Calculated properties

LDA gives Cr3Si-type Mo₃Pt an average volume per atom of 15.0 Å³/atom. Experimentally, it has a volume of 15.50 Å³/atom (diffraction).
r²SCAN+SOC predicts that TaSiGe [P3112] has an average volume per atom of 15.2 Å³/atom.